First-principles data

1. Na2SeO in P-6m2, hexagonal, under 10 GPa pressure: PBE+D3 calculated electronic band gap 0.19 eV
2. α-Zr in P63/mmc, hexagonal: PBEsol longitudinal wave speed c_L in a polycrystal 4.576 km s⁻¹, transverse wave speed c_T in a polycrystalline solid 2.169 km s⁻¹, Debye temperature derived from elastic moduli 257.4 K [measured: longitudinal speed of sound = 4.648 km/s, transverse speed of sound = 2.361 km/s (polycrystal, ultrasonic interferometry), Debye temperature = 289 K (0 K)]
3. GeScBiTe4 in Cccm: LDA (remark: doubtful: it includes the strain energy of another functional's geometry) energy relative to the ordered I-4m2 structure -17.50 meV/atom
4. ordered Zn0.5Cd0.5O in P4/mmm, tetragonal, ε_biax = +3.6% in the (100) plane: r2SCAN wavenumber of the lowest-lying optical phonon at the Brillouin zone centre (negative if imaginary) -175.3 cm^-1
5. Hf2ZrTiS8 in P-42m, tetragonal, under 10 GPa pressure: LDA electron effective mass m* 0.14 m0
6. LiInO2 in I41/amd, tetragonal, +2% [001] uniaxial strain: PET-OMAD-S (machine-learned potential) wavenumber of the lowest-lying optical phonon at the Brillouin zone centre (negative if imaginary) 126.8 cm^-1
7. GaAlInP3 in P3m1, trigonal: PBEsol ρ_calc 3.844 g cm⁻³, mean NN distance 2.385 Å, unit-cell edge length a 3.956 Å, c-axis length 9.707 Å, avg. NN distance at the In site (4 neighbors) 2.497 Å
8. Mg2HgIn2Bi in Pm, monoclinic: PBEsol N(E) within ~0.4 eV of E_F 0.403 states/eV per atom
9. CoCuGe2 in Pmn21, orthorhombic, ε_biax = -0.5% in the (100) plane: r2SCAN N(E) within ~0.2 eV of E_F 0.363 states/eV per atom
10. CrMoN2 in R-3m, rhombohedral: MACE-MPA-0 (machine-learned potential) (remark: not the ground state; without LO-TO splitting) highest optical phonon frequency at Γ 486 cm^-1
11. SnSiO3, sheet: PBEsol electron affinity χ 1.91 eV
12. Bi2S3 in R-3m, -1% uniaxial strain along [11-20]: PBEsol+D3(BJ) strain energy E_s 0.559 meV/atom, uniaxial stress (+ tensile, − compressive) -0.748 GPa
13. GaAl2As3 in P3m1, trigonal, -0.8% [1-100] uniaxial strain: PBEsol electron effective mass m* 0.08 m0
14. AgCuAl in Imm2, +3% uniaxial strain along [001], other dimensions held: PBEsol calculated electronic band gap 0.00 eV
15. NiPt in R-3m, rhombohedral, under biaxial strain of +2% in the (0001) plane, other dimensions fixed: SevenNet-0 (machine-learned potential) strain energy E_s 19.61 meV/atom, average in-plane normal stress (+ tensile, − compressive) 10.64 GPa
16. Au3Cu3Sn5Bi in P3m1, trigonal, under biaxial strain of +2.4% in the (0001) plane, other dimensions fixed: r2SCAN mean NN distance 2.724 Å, minimum distance from Bi to its nearest neighbors 2.848 Å, largest Bi–ligand distance in the first coordination shell 2.849 Å